Calculated properties

crystal  space group  system  method  remark  result  experiment
ScSb  Fm3̄m  cell parameters taken from ScBi  PET-OMAD-S (machine-learned potential)  -  shear modulus (Hill average) 32.12 GPa; Young's modulus (Hill average) 80.20 GPa; elastic constant C11 123.3 GPa; elastic constant C12 18.12 GPa; elastic constant C44 22.83 GPa  -
ordered Ge₀.₂₅Si₀.₇₅  P4̄m2  (001) biaxial strain, ε = -4.5%  DFT-PBE  -  volume 19.9 Å³/atom  -
Pd₄PtRuSi₆  I4̄2m  -  DFT (r2SCAN)  -  calculated band gap 0.00 eV  -
Lu₄O₃Se₃  Cm  -  DFT-PBE  -  mean electron mass 0.62 m_e  -
FeSi-type RuSi  P213  -  DFT-PBE  -  lowest optical phonon at the zone centre (negative if imaginary) 159.4 cm⁻¹  -
Ga5AlN6  Cm  -3.6% uniaxial strain along [010], other dimensions held  DFT-PBE  -  mean distance to the nearest neighbour 1.921 Å; shortest distance from N to its first shell of neighbours 1.888 Å; longest distance from N to its first shell of neighbours 1.972 Å  -
SiO₂  Cc  2 GPa  MACE-MPA-0 (machine-learned potential)  -  volume 14.6 Å³/atom  SiO2 (Cc) at ambient pressure: volume = 14.74 Å³/atom (diffraction)
BiSb₇Te₁₂  R3m  (0001) biaxial strain, ε = +2%  PBE+D3  -  energy relative to the unstrained cell 5.680 meV/atom; mean in-plane stress, positive in tension 1.356 GPa  -
K2WO4  C2/m  +0.8% biaxial strain in the (001) plane  DFT-PBEsol  -  calculated smallest direct gap 4.738 eV  -
Mn₂Te₃  R3̄c  (0001) biaxial strain, ε = +0.8%  DFT-PBEsol  -  net moment 0.00 μB/atom  -
ordered PbTe₀.₅Se₂.₅  C2/c  -  MACE-MPA-0 (machine-learned potential)  without LO-TO splitting  top optical phonon 151 cm-1  -
Ga₂NP  R3m  -  DFT (LDA)  -  volume 15.3 Å³/atom  -
ordered Sn₀.₅Ge₀.₂₅Si₀.₂₅O₂  C2/m  -  vdW-DF-C09  -  calculated smallest direct gap 0.891 eV  -
Y2Ge2Te5  P3m1  P3m1 order with 43% unlike pairs  rVV10  -  density 5.440 g/cm³; mean distance to the nearest neighbour 2.987 Å  -
ilmenite SnCdO₃  R3̄  -  DFT-PBEsol  doubtful  hole mass (harmonic mean over directions) 2.535 m_e  -
ordered LiCl₀.₅I₀.₅  P4mm  -  LDA+U  -  calculated smallest direct gap 4.475 eV  -
CoNiSi4  R-3m  -  DFT-PBEsol  -  lattice constant a 3.769 Å; lattice constant c 18.51 Å; density 5.032 g/cm³; mean distance to the nearest neighbour 2.291 Å; shortest distance from Ni to its first shell of neighbours 2.321 Å; longest distance from Ni to its first shell of neighbours 2.347 Å  -
Gd₂O₃  P3̄m1  cell parameters taken from Y₂O₃  PBE0  -  net moment 2.80 μB/atom  -
Na₃LaBa₂O₆  P4/mmm  -  DFT-PBEsol  doubtful  density of states within about 0.4 eV of the Fermi level 0.734 states/eV per atom  -
GaAlN2  P4/mmm  +1.6% biaxial strain in the (001) plane, other dimensions held  WC  doubtful  mean in-plane stress, positive in tension 8.110 GPa  -
ordered Ge₀.₂₅Si₀.₇₅O₂  Pmmm  (001) biaxial strain, ε = +0.8%  DFT-PBEsol  -  calculated smallest direct gap 3.689 eV  -
CsRbI8  Pc  -1% biaxial strain in the (001) plane  DFT-PBE  -  calculated band gap 1.77 eV  -
ZrBaSb₆  C2/m  (001) biaxial strain, ε = +2.4%  RPBE  doubtful  density of states within about 0.2 eV of the Fermi level 0.274 states/eV per atom  -
Ni₃Pt₃Fe₂  P4̄m2  -  PET-OMat-S (machine-learned potential)  -  energy of formation -0.19 eV/atom  -